| compound | space group | system | method | remark | result | experimental value |
|---|---|---|---|---|---|---|
| rhombohedral Bi₂NaO₆Ta | R3, #146 | R3 order with 50% unlike pairs | MACE-MPA-0 (machine-learned potential) | - | cell volume per atom 15.0 A^3/atom | - |
| tetragonal Au₄Ni | I4/mmm, #139 | - | PET-OMat-S (machine-learned potential) | without LO-TO splitting | maximum zone-center phonon frequency (no LO-TO splitting) 202 cm-1 | - |
| monoclinic CSe₂V₆ | C2/m, #12 | - | PET-OMat-S (machine-learned potential) | - | G_VRH 73.33 GPa; E_Hill 190.7 GPa; isotropic Poisson ratio (VRH) 0.300; longitudinal sound velocity vl (polycrystalline) 6.212 km/s; aggregate shear-wave velocity VS 3.318 km/s; Debye temperature from elastic constants 467.2 K | - |
| monoclinic ordered AlGaS₂.₅Se₀.₅ | C2, #5 | +1.5% biaxial strain in the (001) plane | SCAN+rVV10 | - | calculated bandgap 1.51 eV | - |
| Mg3Pd4In2 | P-3m1 | - | DFT (PBEsol) | without LO-TO splitting | maximum zone-center phonon frequency (no LO-TO splitting) 283 cm-1 | - |
| trigonal Li₁₄Mn₂O₉ | P-3, #147 | +3% biaxial strain in the (0001) plane | r2SCAN meta-GGA | - | max. atomic spin moment ms 4.001 Bohr magnetons; energy relative to the unstrained structure 7.256 meV atom⁻¹; avg. in-plane stress (+ = tension) 4.017 GPa | - |
| tetragonal Al₂MoRh₃ | P4/mmm, #123 | +1.5% uniaxial strain along [001] | DFT (PBEsol) | - | energy relative to the unstrained structure 2.355 meV atom⁻¹; stress along the uniaxial loading direction (positive for tension) 3.223 GPa | - |
| Ag2CdSnTeS2Se | Cm | +1.2% uniaxial strain along [010] | DFT (PBEsol) | - | energy relative to the unstrained structure 0.442 meV atom⁻¹; stress along the uniaxial loading direction (positive for tension) 0.475 GPa | - |
| PbFe4As10O22 | P-1 | +1% biaxial strain in the (001) plane | rVV10 | not the ground state; without LO-TO splitting | maximum zone-center phonon frequency (no LO-TO splitting) 725 cm-1 | - |
| monoclinic Cd₂O₅U | C2/c, #15 | +3% biaxial strain in the (001) plane | PET-MAD-S 1.6 (machine-learned potential) | - | cell volume per atom 14.8 A^3/atom | - |
| tetragonal Ag₃CdY₄ | P4/mmm, #123 | - | PET-MAD-S 1.6 (machine-learned potential) | - | G_VRH 28.72 GPa; E_Hill 75.05 GPa; elastic tensor component C11 92.82 GPa; elastic tensor component C12 50.43 GPa; elastic tensor component C13 50.89 GPa; elastic tensor component C33 92.41 GPa | - |
| MoO3 | Cmcm | +1% uniaxial strain along [100] | r2SCAN+rVV10 | - | cell volume per atom 12.3 A^3/atom | unstrained MoO3 (Pnma): volume = 12.69 Å³/atom (diffraction) |